DFT results

Within r²SCAN, ZnTiCSe (R3m) is found to have a mean electron mass of 0.96 electron masses.

FeCoNi2B4 (Pmm2) (Pmm2 order with 60% unlike pairs) was studied in PBE, where its net moment equals 0.18 μB per atom.

LaIn3 (Pm-3m) was studied in PBEsol, where its volume equals 26.0 Å³ per atom.

Within r²SCAN, RhCuAl$_2$ (P4/mmm) (under biaxial strain of +2% in the (001) plane) is found to have a density of states within about 0.2 eV of the Fermi level of 0.325 states/eV per atom, a mean Fermi velocity of 6.529 10⁵ m/s, an energy relative to the unstrained cell of 6.488 meV/atom and a mean in-plane stress, positive in tension of 4.010 GPa.

Within MACE-MPA-0 (machine-learned potential), InYO3 (P3m1) is found to have an energy of formation of -2.60 eV per atom.

Within MACE-MPA-0 (machine-learned potential), InAl2N3 (Cm) (+1.2% biaxial strain in the (010) plane) is found to have an energy relative to the unstrained cell of 3.567 meV/atom and a mean in-plane stress, positive in tension of 3.969 GPa.

Within PBE, a sheet of Sb3GaSe4Te2 (+6% biaxial strain in its plane) is found to have an energy relative to the unstrained cell of 22.89 meV/atom and a mean in-plane stress, positive in tension of 2.146 N/m.

Measurements on unstrained ScN (Fm-3m) find a density of 4.2 g/cm³. rock-salt ScN (Fm$\bar{3}$m) (+2.4% axial strain in the [110] direction) was studied in PBEsol, where its density equals 4.335 g/cm³, its mean distance to the nearest neighbour equals 2.221 Å, its shortest distance from N to its first shell of neighbours equals 2.221 Å, its longest distance from N to its first shell of neighbours equals 2.256 Å and its mean transverse strain equals -0.438 %.

Within PBEsol+D3, BiAsSe2Te (R3m) (on the lattice of BiSbSe2Te) is found to have a calculated smallest direct gap of 0.293 eV.

In the lab, unstrained TeO2 (paratellurite, P41212) shows a density of 6 g/cm³ (293 K). In the lab, unstrained TeO2 (paratellurite, tetragonal, P41212) shows a = 4.81, c = 7.613 Å. Within PBEsol, alpha-TeO$_2$ (P4$_1$2$_1$2) (under biaxial strain of -1.5% in the (100) plane) is found to have a lattice constant c of 7.336 Å, a density of 6.212 g/cm³, a mean distance to the nearest neighbour of 1.921 Å, a shortest distance from O to its first shell of neighbours of 1.920 Å, a longest distance from O to its first shell of neighbours of 2.134 Å and a strain normal to the (100) plane of 1.602 %.

Ba1 F3 In1 (Pm$\bar{3}$m) (constrained to the LiBaF$_3$ lattice) was studied in PBE, where its mean distance to the nearest neighbour equals 2.182 Å and its mean distance from the In site to its 6 nearest neighbours equals 2.015 Å.

Within PBEsol, ordered Si$_{0.25}$Ge$_{0.75}$ (P$\bar{6}$m2) (remark: without LO-TO splitting) is found to have a top optical phonon of 453 cm⁻¹.

Within PBE+D3(BJ), InAgF$_2$Cl$_2$ (P4mm) (at a pressure of 3 GPa) is found to have a volume of 16.6 Å³ per atom.

NiAg (R$\bar{3}$m) was studied in rev-vdW-DF2, where its density of states within about 0.2 eV of the Fermi level equals 0.967 states/eV per atom, its mean Fermi velocity equals 3.281 10⁵ m/s, its spin polarisation near the Fermi level equals -47.40 % and its largest spin moment on one atom equals 0.291 μB.

ordered Al$_{0.5}$In$_{0.5}$N (R$\bar{3}$m) was studied in PBE, where its volume equals 10.7 Å³ per atom.

BaO6BrCl (Cc) was studied in HSE06@PBE, where its calculated smallest direct gap equals 5.786 eV.

spinel CdY$_2$Se$_4$ was studied in HSE06@PBE, where its calculated smallest direct gap equals 1.496 eV.

Within PET-OMAD-S (machine-learned potential), PTaO4 (Cmmm) (+3% uniaxial strain along [010], other dimensions held) is found to have a lowest optical phonon at the zone centre (negative if imaginary) of 166.0 cm⁻¹.

Within GFN1-xTB (tight binding), a nanosheet of MoW$_3$S$_2$Se$_6$ (biaxial strain ε$_∥$ = -1%) is found to have a mean electron mass of 0.84 electron masses.

PtNi$_3$Si$_4$ (Pm) was studied in LDA, where its density of states within about 0.2 eV of the Fermi level equals 0.288 states/eV per atom.

ZrCoGe$_2$Si$_2$ (C2) was studied in MACE-MPA-0 (machine-learned potential), where its energy of formation equals -0.12 eV per atom.

Within PBE, Cd$_2$Mg$_3$S$_4$Te (R3m) is found to have a mean electron mass of 0.17 electron masses.

Within PBEsol, a nanosheet of Hg$_3$AsSe$_4$I (biaxial strain ε$_∥$ = +2%) (remark: doubtful) is found to have an electron affinity of 4.01 eV.

Within r²SCAN, NaHgBr$_2$ (R$\bar{3}$m) is found to have a density of 5.576 g/cm³, a mean distance to the nearest neighbour of 3.012 Å, a lattice constant a of 4.301 Å, a lattice constant c of 21.38 Å and a mean distance from the Hg site to its 6 nearest neighbours of 3.153 Å.

Within rev-vdW-DF2, SnPbO2 (Cmc21) (+4.5% biaxial strain in the (001) plane, other dimensions held) is found to have a hole mass (harmonic mean over directions) of 1.679 m_e, an energy relative to the unstrained cell of 20.86 meV/atom and a mean in-plane stress, positive in tension of 3.915 GPa.

H12CuGeN2O6 (P-1) was studied in HSE06, where its net moment equals 0.05 μB per atom.

In the lab, MoSe1.5Te0.5 (alloy, P63/mmc) shows an optical gap of 1.42 eV (1 layer, photoluminescence peak). ordered MoSe$_{1.5}$Te$_{0.5}$ (P3m1) was studied in r2SCAN+rVV10, where its calculated band gap equals 0.67 eV.

TiReS$_3$Se (P3m1) was studied in LDA (remark: doubtful: it includes the strain energy of another functional's geometry), where its energy of formation equals -0.82 eV per atom.

Ta$_2$WMoSi$_8$ (Cmm2) (under biaxial strain of -3% in the (100) plane) was studied in MACE-MPA-0 (machine-learned potential), where its volume equals 13.3 Å³ per atom.

Within PET-OMat-S (machine-learned potential), InAlBN$_3$ (P3m1) (remark: without LO-TO splitting) is found to have a top optical phonon of 1191 cm⁻¹.

In experiments on SiO2 (amorphous, fused quartz fiber), the density is 2.2 g/cm³. SiO2 (Imma) was studied in PBE, where its lattice constant a equals 5.287 Å, its lattice constant b equals 9.664 Å, its lattice constant c equals 8.938 Å, its density equals 1.748 g/cm³, its mean distance to the nearest neighbour equals 1.617 Å and its shortest distance from O to its first shell of neighbours equals 1.611 Å.

Within PBEsol, Ti$_2$NbAlC$_2$ (P3m1) (at a pressure of 3 GPa) is found to have a density of states within about 0.4 eV of the Fermi level of 0.329 states/eV per atom.